DFT results

crystal & space group & case & theory & remark & calculated E$_g$ (direct) [eV] & experimental value \\
\hline
γ-InSe & - & uniaxial strain ∥ [11$\bar{2}$0]: +1.6% & GLLB-SC & - & 0.680 & unstrained InSe (rhombohedral, R3m): smallest direct gap = 1.35 eV \\
Bi$_2$GeTe$_4$ & No. 166 & biaxial ε$_∥$ = -2%, (0001) plane & rVV10 & - & 0.627 & unstrained Bi2GeTe4 (trigonal, R-3m): band gap = 0.19 eV \\
GeTi & No. 216 & - & GW (G0W0@PBE) & doubtful: the step to a band edge, which was taken from another method's bands, may not hold here & 0.518 & - \\
Ba$_2$O$_6$SnZr & No. 123 & uniaxially strained by +3% along [001], zero transverse strain & GGA-PBEsol & - & 2.200 & unstrained BaZr0.5Sn0.5O3 (alloy, Pm-3m): band gap = 4.2 eV (UV-vis diffuse reflectance at room temperature) \\
HfO$_4$Zr & No. 115 & uniaxial strain ∥ [001]: +1.2% & GW (G0W0@PBE) & - & 6.038 & - \\
Cd$_2$Cl$_6$Zn & No. 12 & biaxial ε$_∥$ = +1.6%, (010) plane & HSE06@PBE & - & 5.040 & - \\
InS & No. 187 & - & mBJ & - & 1.628 & InS (orthorhombic, Pnnm): smallest direct gap = 2.58 eV (single crystal, 10 K, optical absorption) \\
Nb$_2$O$_6$Pb & No. 146 & (0001) biaxial strain, ε$_∥$ = +1%, ε$_⊥$ = 0 & GGA-PBE & - & 2.711 & - \\